DFT results

When Zr4SnC2Se in P-6m2 (-2.25% biaxial strain in the (0001) plane) is calculated with r2SCAN meta-GGA, the volume is 16.8 Å³ per atom.
When C17H22B10 in #2 is calculated with PET-OMat-S+D3(BJ) (machine-learned potential), the volume is 9.1 Å³ per atom. In the lab, it shows a volume of 9.63 Å³/atom (293 K, diffraction).
We ran PET-MAD-S 1.6 (machine-learned potential) on ScRhIn5 in P4/mmm (+0.5% uniaxial strain along [100]) and found that its volume is 21.9 Å³ per atom.
We ran SevenNet-0 (machine-learned potential) on ZrTa2C3 in #139 (uniaxial strain ε = -2.4% along [100]) and found that its volume is 11.7 Å³ per atom.